Task: estimate the DFT (r2SCAN) result for Au substituting for Pt (Au_Pt) (site 3 of 3) in Pt₃Ru₅ (space group Pmm2, #25) (8.33% Au).
Answer: electronic DOS in a window of about ±0.4 eV centered on the Fermi energy 1.094 states/eV per atom

Q: What does DFT (r2SCAN) give for Bi substituting for Ta (Bi_Ta) in Nb₂Ru₂TaW (space group P4mm, #99) (1 in 4)?
A: The electronic DOS in a window of about ±0.4 eV centered on the Fermi energy is 0.799 states/eV per atom.

Q: What does DFT (LDA) give for neutral N at an interstitial site (Nᵢ) in CrB-type SiZr (24-atom cell)?
A: The electronic DOS in a window of about ±0.4 eV centered on the Fermi energy is 0.385 states/eV per atom.

Q: What does DFT (LDA) give for a neutral Si self-interstitial (Siᵢ) in Ge₄Si₃Sn (space group P3m1, #156) (32-atom cell)?
A: The electronic DOS in a window of about ±0.4 eV centered on the Fermi energy is 0.144 states/eV per atom.

Task: estimate the DFT (LDA) result for a neutral Ge vacancy in Heusler LiPd2Ge (space group Fm-3m) (32-atom cell).
Answer: electronic DOS in a window of about ±0.4 eV centered on the Fermi energy 0.463 states/eV per atom

Task: estimate the DFT (PBEsol) result for Ni₂O₄Zn (space group I4₁/a, #88).
Answer: electronic DOS in a window of about ±0.4 eV centered on the Fermi energy 0.532 states/eV per atom, spin polarization near the Fermi level 80.95 % and maximum spin magnetic moment on a single atom 0.747 Bohr magnetons

Q: What does DFT (LDA) give for a neutral H interstitial in TaGe2 (space group P3212) (27-atom cell)?
A: The electronic DOS in a window of about ±0.4 eV centered on the Fermi energy is 0.315 states/eV per atom.

Task: estimate the DFT (PBE) result for a neutral Zr monovacancy (V_Zr) in NZr (space group P6₃/mmc, #194) (36-atom cell).
Answer: electronic DOS in a window of about ±0.4 eV centered on the Fermi energy 0.269 states/eV per atom

Q: What does DFT (r2SCAN) give for Sb substituting for Te (Sb_Te) (next to 3 Cd and 3 Mg) in CdMg₄SeTe₄ (space group R3̄m, #166) (1 in 12)?
A: The electronic DOS in a window of about ±0.4 eV centered on the Fermi energy is 0.168 states/eV per atom.

Q: What does WC give for Cd substituting for In (Cd_In) (site 2 of 2) in Ag₃Cu₃In₂ (space group Pmm2, #25) (25% Cd)?
A: The electronic DOS in a window of about ±0.4 eV centered on the Fermi energy is 0.296 states/eV per atom.

Task: estimate the PBE+D3(BJ) result for Bi substituting for Nb (Bi_Nb) (next to 2 S and 4 Se) in NbSSe (space group Pm, #6) (25% Bi).
Answer: electronic DOS in a window of about ±0.4 eV centered on the Fermi energy 0.504 states/eV per atom

Q: What does r2SCAN+rVV10 give for C₄GeSn₅ (space group Cm, #8)?
A: The electronic DOS in a window of about ±0.4 eV centered on the Fermi energy is 0.159 states/eV per atom.

Task: estimate the DFT (PBE) result for P substituting for C (P_C) (site 4 of 6) in C₂MoSi (space group P3m1, #156) (1 in 24).
Answer: electronic DOS in a window of about ±0.4 eV centered on the Fermi energy 0.460 states/eV per atom

Task: estimate the DFT (LDA) result for a neutral S monovacancy (V_S) (site 5 of 6) in a sheet of NbPdS₆Ta (27-atom cell).
Answer: electronic DOS in a window of about ±0.4 eV centered on the Fermi energy 0.266 states/eV per atom

Q: What does DFT (PBE) give for rhombohedral Cr₂Se₃ (space group R3̄, #148)?
A: The electronic DOS in a window of about ±0.4 eV centered on the Fermi energy is 0.276 states/eV per atom, the spin polarization near the Fermi level is 89.80 % and the maximum spin magnetic moment on a single atom is 3.069 Bohr magnetons.
When it is measured, the ordered moment is 2.6 μB (for Cr, 6.5 K, quoted from the magnetic structure study of Adachi et al.).

Task: estimate the DFT (PBEsol) result for Pb substituting for Al (Pb_Al) in AlCV₂ MAX phase (space group P6₃/mmc, #194) (1 in 8).
Answer: electronic DOS in a window of about ±0.4 eV centered on the Fermi energy 0.586 states/eV per atom

Q: What does PBE+D3(BJ) give for MoSe₄Sn (space group P6̄m2, #187)?
A: The electronic DOS in a window of about ±0.4 eV centered on the Fermi energy is 0.295 states/eV per atom.

Q: What does DFT (r2SCAN) give for Ba substituting for Sr (Ba_Sr) in Ga₂Sr (space group P6/mmm, #191) (1 in 8)?
A: The electronic DOS in a window of about ±0.4 eV centered on the Fermi energy is 0.384 states/eV per atom.

Task: estimate the DFT (r2SCAN) result for Ni substituting for Co (Ni_Co) in CoFe₅ (space group Cmmm, #65) (25% Ni).
Answer: electronic DOS in a window of about ±0.4 eV centered on the Fermi energy 0.627 states/eV per atom, spin polarization near the Fermi level -56.26 %, total spin moment m_s of the cell 59.32 Bohr magnetons and maximum spin magnetic moment on a single atom 2.853 Bohr magnetons

Q: What does DFT (r2SCAN) give for CoMnNiPt (space group Imma, #74)?
A: The electronic DOS in a window of about ±0.4 eV centered on the Fermi energy is 0.663 states/eV per atom, the spin polarization near the Fermi level is -38.83 % and the maximum spin magnetic moment on a single atom is 3.606 Bohr magnetons.

Q: What does SCAN give for fcc Pd?
A: The electronic DOS in a window of about ±0.4 eV centered on the Fermi energy is 1.541 states/eV per atom.

Q: What does DFT (PBEsol) give for a neutral Pt monovacancy (V_Pt) in Ir₇Pt (space group Cmmm, #65) (32-atom cell)?
A: The electronic DOS in a window of about ±0.4 eV centered on the Fermi energy is 1.013 states/eV per atom.

Q: What does DFT (r2SCAN) give for Si substituting for Al (Si_Al) (10-fold site) in Al₄CuRu (space group R3̄m, #166) (1 in 16)?
A: The electronic DOS in a window of about ±0.4 eV centered on the Fermi energy is 0.363 states/eV per atom.

Q: What does DFT (r2SCAN) give for HfN₂Zr (space group P1̄, #2)?
A: The electronic DOS in a window of about ±0.4 eV centered on the Fermi energy is 0.315 states/eV per atom.

Task: estimate the DFT (r2SCAN) result for Sb substituting for Si (Sb_Si) in Co₃GeSi₂Ti₃ (space group P6̄2m, #189) (16.7% Sb).
Answer: electronic DOS in a window of about ±0.4 eV centered on the Fermi energy 0.678 states/eV per atom

Task: estimate the SCAN result for neutral C at an interstitial site (Cᵢ) in Al₂Ti (space group I4₁/amd, #141) (24-atom cell).
Answer: electronic DOS in a window of about ±0.4 eV centered on the Fermi energy 0.430 states/eV per atom

Task: estimate the r2SCAN+rVV10 result for Sb substituting for Te (Sb_Te) (site 2 of 2) in SSeSn₂Te₂ (space group P3m1, #156) (1 in 8).
Answer: electronic DOS in a window of about ±0.4 eV centered on the Fermi energy 0.416 states/eV per atom

Task: estimate the rev-vdW-DF2 result for Ta substituting for Zr (Ta_Zr) in N₂TiZr (space group P6̄m2, #187) (11.1% Ta).
Answer: electronic DOS in a window of about ±0.4 eV centered on the Fermi energy 0.341 states/eV per atom

Task: estimate the DFT (LDA) result for As substituting for Sn in Au2AgSn (space group P-6m2) (1 in 8).
Answer: electronic DOS in a window of about ±0.4 eV centered on the Fermi energy 0.447 states/eV per atom

Q: What does LAK give for LaFeSi (space group P4/nmm)?
A: The electronic DOS in a window of about ±0.4 eV centered on the Fermi energy is 0.790 states/eV per atom.

Task: estimate the LDA (VWN) result for Cr substituting for W (Cr_W) in Mo₂W (space group P3̄m1, #164) (16.7% Cr).
Answer: electronic DOS in a window of about ±0.4 eV centered on the Fermi energy 0.630 states/eV per atom

Q: What does DFT (LDA) give for a neutral Y monovacancy (V_Y) in Al₂Ge₂Y (space group P3̄m1, #164) (30-atom cell)?
A: The electronic DOS in a window of about ±0.4 eV centered on the Fermi energy is 0.250 states/eV per atom.